compound, space group, system, method, remark, result, expt.
Pt₂GeSi, -, "film, in (100) orientation,, about 8 Å thick ({110} on the underlying tetragonal axes), with Sn for the outermost Ge", PW91, -, N(E) within ~0.2 eV of EF 0.364 states/eV per atom, -
SnFe₃, "Fm-3m, #225", -, DFT (PBEsol), -, N(E) within ~0.2 eV of EF 0.853 states/eV per atom; average electron speed at the Fermi level 3.306 10⁵ m/s; spin polarization P close to the Fermi level -34.06 %; largest single-site spin moment (m_max) 2.555 μB, "SnFe3 (P63/mmc): ordered moment = 2.2 μB (for Fe, saturation magnetisation)"
Ni3In2Bi2, C2/m, "(001) surface, 15.6 Å film", DFT (PBE), -, N(E) within ~0.2 eV of EF 0.637 states/eV per atom, -
Nb₂AsP(100), "Imm2, #44", 10.0 Å film, DFT (PBEsol), -, N(E) within ~0.2 eV of EF 0.589 states/eV per atom, -
beta-AuSe, C2/m, -, DFT (r2SCAN), -, N(E) within ~0.2 eV of EF 0.135 states/eV per atom, -
rammelsbergite (NiAs2), Pnnm, "(010) surface, 5.8 Å film", DFT (PBEsol), -, N(E) within ~0.2 eV of EF 0.796 states/eV per atom, -
Sb₂Te₃, "Immm, #71", -, DFT (LDA), -, N(E) within ~0.2 eV of EF 0.628 states/eV per atom, -
TiO₂, -, "film, in (110) orientation,, about 13 Å thick, with Se for the outermost O", WC, doubtful, N(E) within ~0.2 eV of EF 0.209 states/eV per atom, -
ZrHfS₂Te₂, "Pm, #6", -, PBE+D3(BJ), -, N(E) within ~0.2 eV of EF 0.215 states/eV per atom, -
rutile VO₂, -, -, vdW-DF2, -, N(E) within ~0.2 eV of EF 0.475 states/eV per atom; spin polarization P close to the Fermi level 98.05 %; largest single-site spin moment (m_max) 1.033 μB, -
TaMn, Cmmm, -, DFT (PBE), -, N(E) within ~0.2 eV of EF 0.990 states/eV per atom; average electron speed at the Fermi level 4.064 10⁵ m/s; spin polarization P close to the Fermi level 35.95 %; largest single-site spin moment (m_max) 0.801 μB, -
Al₂Cu₃(001), "C2/m, #12", 15.5 Å film, DFT (PBEsol), -, N(E) within ~0.2 eV of EF 0.293 states/eV per atom, -